Li2AgSn in Fm-3m by MACE-MPA-0 (machine-learned potential) => V/N 17 A^3/atom [observed: volume 17.68 Å³/atom (diffraction)]
BN in P-6m2, S atom occupying a N lattice site (S_N) (site 1 of 2), sublattice concentration 1/18 by PBE+D2 (remark: doubtful: the cell's symmetry or starting geometry may have kept it from a lower structure) => largest local magnetic moment (spin contribution) 0.046 Bohr magnetons
ordered In₀.₅Al₀.₅As₀.₂₅Sb₀.₇₅ in R3m, Pb atom occupying an In lattice site (Pb_In) (site 1 of 2), sublattice concentration 1/8 by LDA => substitution energy 1.0 eV
MoPt in P-6m2, neutral antisite Mo on the Pt sublattice (Mo_Pt), (0001) biaxial strain ε = -1%, 36-atom cell, Pt-rich limit by PBEsol => formation energy 0.6 eV
Mg₂Zn in C2/c, (001)-oriented surface, t_film = 12.5 Å by PBE => surface energy 0.6 J m-2
YAlO₃ in R-3c by r²SCAN (remark: doubtful: it includes the strain energy of another functional's geometry) => heat of formation -3.7 eV atom⁻¹ [observed: YAlO3 (perovskite, Pnma): formation enthalpy -1813.4 kJ/mol (298 K)]
α2-Ti₃Al, Zn atom occupying an Al lattice site (Zn_Al), sublattice concentration 1/6 by PBEsol => substitution energy 0.8 eV
Li₄SrN₂ in I4₁/amd by HSE06+D3(BJ) => theoretical band-gap energy 1.9 eV
Ir₂Cu in I4/mcm, (101)-oriented surface, t_film = 7.1 Å by PW91 => vacuum work function 4.7 eV
PbZnO₂ in P4mm, 2D sheet, 1L nanosheet by r2SCAN+rVV10 => average nearest-neighbor distance 2.076 angstrom, thickness between the outermost atoms 1.619 angstrom, a-axis lattice constant 3.917 angstrom
ordered InAs₀.₆Sb₀.₄ in Cm, neutral antisite As on the Sb sublattice (As_Sb) (site 1 of 2), 30-atom cell, chemical potentials of the pure elements by MACE-MPA-0+D3(BJ) (machine-learned potential) => formation energy -0.4 eV
CrBr₃, 2D sheet by r²SCAN => largest local magnetic moment (spin contribution) 2.820 Bohr magnetons
ordered Mg₀.₅Zn₀.₅O in P-4m2, Cu atom occupying a Zn lattice site (Cu_Zn), sublattice concentration 1/8 by PBE => net magnetic moment of the simulation cell (spin only) 1 Bohr magnetons, largest local magnetic moment (spin contribution) 0.572 Bohr magnetons
B2 AuMg in Pm-3m, (110)-oriented surface, t_film = 4.6 Å by PBEsol => average nearest-neighbor distance 2.779 angstrom, film thickness measured between the outermost atomic centers 2.459 angstrom, minimum interatomic distance 2.779 angstrom
ordered Ta₀.₅Nb₀.₅C in P4/mmm, (110)-oriented surface, t_film = 4.5 Å by r2SCAN+D3(BJ) => mean density of states in a window of roughly ±0.2 eV centred on EF 0.373 states/eV per atom
ordered Al₀.₅In₀.₅N in P-4m2 by LDA (remark: doubtful: it includes the strain energy of another functional's geometry) => ΔH_mix relative to InN (F-43m) and AlN (F-43m) 52.26 meV atom⁻¹